Computed values

Q: What does HSE06 give for PbCl2-type BaBrCl (space group Pnma)?
A: The volume is 31.7 Å³ per atom.

Q: What does PBE give for tetragonal BaPr$_2$PdO$_5$ (space group No. 127)?
A: The volume is 15.7 Å³ per atom.
Experiment gives it a volume of 15.03 Å³/atom (diffraction).

Task: estimate the r2SCANh result for Sr2HfTiO6 (space group Fm-3m).
Answer: volume 12.8 Å³ per atom

Task: estimate the r2SCAN result for cubic BaSrCrWO$_6$ (space group No. 216).
Answer: volume 12.4 Å³ per atom

Q: What does r2SCAN give for CaCo2RuB2 (space group Cmmm)?
A: The volume is 11.5 Å³ per atom.

Task: estimate the r2SCAN result for tetragonal Sr$_2$Sb$_2$Te (space group No. 139).
Answer: volume 33.7 Å³ per atom

Q: What does optB86b-vdW give for NbI5 (space group C2/m)?
A: The volume is 38.5 Å³ per atom.
Measurements on NbI5 (P-1) find a volume of 37.95 Å³/atom (diffraction).

Q: What does r2SCAN+U give for orthorhombic NiZrCl$_6$ (space group No. 34)?
A: The volume is 23.6 Å³ per atom.

Q: What does HSEsol give for cubic Rb$_3$SbSe$_3$ (space group No. 198)?
A: The volume is 36.9 Å³ per atom.
When it is measured, the volume is 37.37 Å³/atom (diffraction).

Q: What does r2SCAN+rVV10 give for cubic Rb$_2$SiF$_6$ (space group No. 225)?
A: The volume is 15.9 Å³ per atom.

Q: What does r2SCAN give for monoclinic Ca$_4$Gd$_3$At$_{17}$ (space group No. 12)?
A: The volume is 47.5 Å³ per atom.

Task: estimate the HSE06 result for cubic TiVF$_6$ (space group No. 225).
Answer: volume 15.1 Å³ per atom